Simulation summary

With HISS, we obtain for Ir4AlIn2Sn3 in P2/m, No. 10 a volume of 18.3 Å³/atom.

With r2SCAN meta-GGA, we obtain for molybdenum mononitride (MoN) in Cmcm, No. 63 a volume of 10.0 Å³/atom. Experimentally, MoN (P63mc) has a volume of 10.01 Å³/atom (diffraction).

Calculations on TiCo2Al in Imm2 with DFT (PBEsol) yield a volume of 12.1 Å³/atom.

Calculations on Sr4BiSbBr2 in P21/m with HSE06 hybrid DFT yield a volume of 37.8 Å³/atom.

Calculations on TiTaCr in Imma, No. 74 with HSE06 hybrid DFT yield a volume of 15.2 Å³/atom.

With r2SCAN meta-GGA, we obtain for Cr2NiB2 in Immm, No. 71 a volume of 8.7 Å³/atom.

Calculations on CoCu7Pd in Imm2, No. 44 with EAM (force field) yield a volume of 12.1 Å³/atom.

With DFT (PBEsol), we obtain for Pt2PTe3 in P-3m1, No. 164 a volume of 22.5 Å³/atom.